PdNi$_{5}$Al$_{6}$ (C2/m, monoclinic), -0.75% equibiaxial strain in (010) / PBEsol / cell parameter a: 8.152 Å / b: 5.847 Å / length of lattice vector c: 6.423 Å / theoretical density: 6.418 g cm⁻³ / average nearest-neighbor distance: 2.478 Å / minimum distance from Ni to its nearest neighbors: 2.467 Å
Al$_{2}$SSe$_{2}$ (P3m1, trigonal), pressure: 3 GPa / PBE+D3(BJ) / cell parameter a: 3.548 Å / length of lattice vector c: 8.727 Å / theoretical density: 4.257 g cm⁻³ / average nearest-neighbor distance: 2.426 Å
Sn$_{2}$GeSi (P3m1, trigonal) / PBE / cell parameter a: 4.326 Å / length of lattice vector c: 7.125 Å / theoretical density: 4.861 g cm⁻³ / average nearest-neighbor distance: 2.648 Å
macedonite (lead titanium oxide) / PBEsol / cell parameter a: 3.876 Å / length of lattice vector c: 4.187 Å / theoretical density: 8.001 g cm⁻³ / average nearest-neighbor distance: 1.999 Å / minimum Pb–neighbor distance d$_{min}$: 2.509 Å [lab value: a = 3.896, c = 4.136 Å (tetragonal perovskite type), density 7.9 g/cm³ (single crystal)]
InFe$_{3}$O$_{6}$ (R3, rhombohedral), +1% equibiaxial strain in (0001) / PBEsol / cell parameter a: 5.187 Å / length of lattice vector c: 13.69 Å / theoretical density: 5.910 g cm⁻³ / average nearest-neighbor distance: 1.958 Å / minimum distance from O to its nearest neighbors: 1.936 Å / distance from oxygen to the furthest atom in its first coordination sphere: 2.270 Å
GaAlBN$_{3}$ (P3m1, trigonal) / r2SCAN / cell parameter a: 2.969 Å / length of lattice vector c: 7.288 Å / theoretical density: 4.465 g cm⁻³ / average nearest-neighbor distance: 1.733 Å
Ir$_{2}$CoAl$_{3}$ (C2/m, monoclinic), uniaxial strain ∥ [010]: -2.4% / PBEsol / cell parameter a: 12.44 Å / b: 4.059 Å / length of lattice vector c: 7.322 Å / theoretical density: 11.45 g cm⁻³ / average nearest-neighbor distance: 2.511 Å / minimum distance from Al to its nearest neighbors: 2.497 Å
Pt$_{2}$SSe$_{3}$ (P3m1, trigonal) / rev-vdW-DF2 / cell parameter a: 3.734 Å / length of lattice vector c: 9.887 Å / theoretical density: 9.166 g cm⁻³ / average nearest-neighbor distance: 2.501 Å
Fe$_{2}$Co$_{3}$Pt (Cmmm, orthorhombic), uniaxial strain ∥ [001]: -1% / PBEsol / cell parameter a: 4.120 Å / b: 12.21 Å / length of lattice vector c: 2.778 Å / theoretical density: 11.49 g cm⁻³ / average nearest-neighbor distance: 2.409 Å / minimum distance from Pt to its nearest neighbors: 2.485 Å
GeSi$_{3}$ (Pmn2$_{1}$, orthorhombic), +3% equibiaxial strain in (010) / PBEsol / cell parameter a: 3.998 Å / b: 7.660 Å / length of lattice vector c: 5.647 Å / theoretical density: 3.013 g cm⁻³ / average nearest-neighbor distance: 2.381 Å / minimum distance from Ge to its nearest neighbors: 2.417 Å
Pb$_{2}$HfSnO$_{6}$ (Pmm2, orthorhombic), +2% equibiaxial strain in (010) / r2SCAN / cell parameter a: 4.198 Å / b: 5.708 Å / length of lattice vector c: 5.986 Å / theoretical density: 9.349 g cm⁻³ / average nearest-neighbor distance: 2.116 Å / minimum distance from Hf to its nearest neighbors: 2.019 Å
Ca2LuCoO5 (Ima2) / PBE+U / cell parameter a: 15.07 Å / b: 5.718 Å / length of lattice vector c: 5.822 Å
Li3Cu3PAs (P3m1) / PBEsol / cell parameter a: 4.067 Å / length of lattice vector c: 7.457 Å / theoretical density: 4.934 g cm⁻³ / average nearest-neighbor distance: 2.400 Å
M-yttrium niobate, uniaxial strain ∥ [100]: -0.8% / PBEsol / cell parameter a: 6.940 Å / b: 10.92 Å / length of lattice vector c: 5.046 Å / theoretical density: 5.644 g cm⁻³ / average nearest-neighbor distance: 1.952 Å / minimum distance from O to its nearest neighbors: 1.854 Å [lab value: YNbO4 (C2/c): a = 7.645, b = 10.999, c = 5.317 Å (structure refinement by Weitzel & Schröcke, on the paper's own axes); unstrained YNbO4 (C2/c): density 5.52 g/cm³]
TiMoN$_{2}$ (P3m1, trigonal) / PBE / cell parameter a: 2.876 Å / length of lattice vector c: 11.12 Å / theoretical density: 7.167 g cm⁻³ / average nearest-neighbor distance: 2.146 Å / minimum distance from Ti to its nearest neighbors: 2.122 Å / distance from titanium to the furthest atom in its first coordination sphere: 2.178 Å
In$_{3}$Al$_{3}$N$_{5}$P (P3m1, trigonal), +1.6% equibiaxial strain in (0001) / r2SCAN / cell parameter a: 3.435 Å / length of lattice vector c: 16.97 Å / theoretical density: 5.040 g cm⁻³ / average nearest-neighbor distance: 2.014 Å / minimum distance from P to its nearest neighbors: 2.418 Å / distance from phosphorus to the furthest atom in its first coordination sphere: 2.555 Å
InGaN$_{2}$ (P3m1, trigonal) / PBEsol / cell parameter a: 3.354 Å / length of lattice vector c: 5.500 Å / theoretical density: 6.589 g cm⁻³ / average nearest-neighbor distance: 1.994 Å
RuCoPdNi (Pmmm, orthorhombic) / PBE / cell parameter a: 3.537 Å / b: 3.774 Å / length of lattice vector c: 3.888 Å / theoretical density: 10.40 g cm⁻³ / average nearest-neighbor distance: 2.586 Å / minimum distance from Ni to its nearest neighbors: 2.586 Å
yavapaiite-type BaMoP$_{2}$O$_{8}$, +1.6% equibiaxial strain in (001) / PBEsol / cell parameter a: 8.504 Å / b: 5.352 Å / length of lattice vector c: 7.619 Å / theoretical density: 4.060 g cm⁻³ / average nearest-neighbor distance: 1.681 Å / minimum distance from O to its nearest neighbors: 1.518 Å [lab value: BaMoP2O8 (C2/m): a = 8.211, b = 5.276, c = 7.816 Å (diffraction structure refinement, on the paper's own axes)]
Sr2TiNbO6 (I4/m), +2% biaxial strain in the (001) plane / PBE / cell parameter a: 5.760 Å / length of lattice vector c: 7.931 Å / theoretical density: 5.200 g cm⁻³ / average nearest-neighbor distance: 2.164 Å / minimum distance from Nb to its nearest neighbors: 1.996 Å / distance from niobium to the furthest atom in its first coordination sphere: 2.040 Å
Cr$_{2}$ZrCN$_{2}$ (I4mm, tetragonal), -1.2% equibiaxial strain in (001) / r2SCAN / cell parameter a: 3.060 Å / length of lattice vector c: 13.11 Å / theoretical density: 6.364 g cm⁻³ / average nearest-neighbor distance: 2.071 Å / minimum distance from Cr to its nearest neighbors: 1.980 Å / distance from chromium to the furthest atom in its first coordination sphere: 2.221 Å
Y2ScInN4 (R3m), -1.2% biaxial strain in the (11-20) plane / PBEsol / cell parameter a: 3.328 Å / length of lattice vector c: 31.84 Å / theoretical density: 6.357 g cm⁻³ / average nearest-neighbor distance: 2.307 Å / minimum distance from N to its nearest neighbors: 2.242 Å / distance from nitrogen to the furthest atom in its first coordination sphere: 2.407 Å
alpha-sodium disulfide, -2% equibiaxial strain in (0001) / PBE / cell parameter a: 7.518 Å / length of lattice vector c: 5.428 Å / theoretical density: 2.065 g cm⁻³ / average nearest-neighbor distance: 2.503 Å / minimum distance from Na to its nearest neighbors: 2.821 Å / distance from sodium to the furthest atom in its first coordination sphere: 2.919 Å [lab value: unstrained NaS (α, Na2O2 type, P-62m): a = 7.629, c = 5.394 Å (X-ray diffraction), density 2.01 g/cm³]
strontium aluminum tantalate (P4/mmm, tetragonal), +1% equibiaxial strain in (001) / r2SCAN / cell parameter a: 3.971 Å / length of lattice vector c: 7.759 Å / theoretical density: 6.502 g cm⁻³ / average nearest-neighbor distance: 2.088 Å / minimum distance from Ta to its nearest neighbors: 1.954 Å / distance from tantalum to the furthest atom in its first coordination sphere: 1.986 Å